Crystal	Space group	Theory	Remark	Result	experiment
V₂AlB₆	P6/mmm	DFT-r2SCAN	-	largest site-resolved magnetic moment 0.89 Bohr magnetons; net magnetization 0.00 T; magnitude of the spin polarisation P at the Fermi energy 0.00 %; energy by which FM order is favored over the best competing order -48 meV per magnetic atom	-
Sc₃BiO	Pm3̄m	r2SCAN+rVV10	the magnetic order is undecided	largest site-resolved magnetic moment 0.31 Bohr magnetons; net magnetization 0.27 T; magnitude of the spin polarisation P at the Fermi energy 28 %; energy by which FM order is favored over the best competing order 3 meV per magnetic atom	-
Ba₃Ga₃Si	Imm2	DFT-r2SCAN	the magnetic order is undecided	largest site-resolved magnetic moment 0.08 Bohr magnetons; net magnetization 0.03 T; magnitude of the spin polarisation P at the Fermi energy 16 %	-
CuCdMn2O6	C2/m	r2SCAN+U	-	largest site-resolved magnetic moment 2.64 Bohr magnetons; net magnetization 0.00 T; energy by which FM order is favored over the best competing order -35 meV per magnetic atom	-
NaFeO₂	P4₁2₁2	r2SCAN+U	-	largest site-resolved magnetic moment 3.70 Bohr magnetons; net magnetization 0.00 T; energy by which FM order is favored over the best competing order -289 meV per magnetic atom	NaFeO2 (R-3m): saturation moment per atom = 1.25 μB (in a saturating field, pulsed-field magnetization to 25 T); NaFeO2 (β, Pna21): ordered moment = 4.2 μB (for Fe, 290 K)
MnNiAl₂	P4/mmm	DFT-r2SCAN	-	largest site-resolved magnetic moment 3.00 Bohr magnetons; net magnetization 0.65 T; magnitude of the spin polarisation P at the Fermi energy 7 %; energy by which FM order is favored over the best competing order 12 meV per magnetic atom	Ni0.5Mn0.5Al (alloy, Pm-3m): saturation moment per atom = 0.385 μB (4 K, vibrating sample magnetometry)
Ba4InO	Cmcm	vdW-DF-cx	the magnetic order is undecided	largest site-resolved magnetic moment 0.05 Bohr magnetons; net magnetization 0.06 T; magnitude of the spin polarisation P at the Fermi energy 45 %	-
olivine-type LiFeAsO₄	-	r2SCAN+U	-	largest site-resolved magnetic moment 3.45 Bohr magnetons; net magnetization 0.00 T; energy by which FM order is favored over the best competing order -14 meV per magnetic atom	-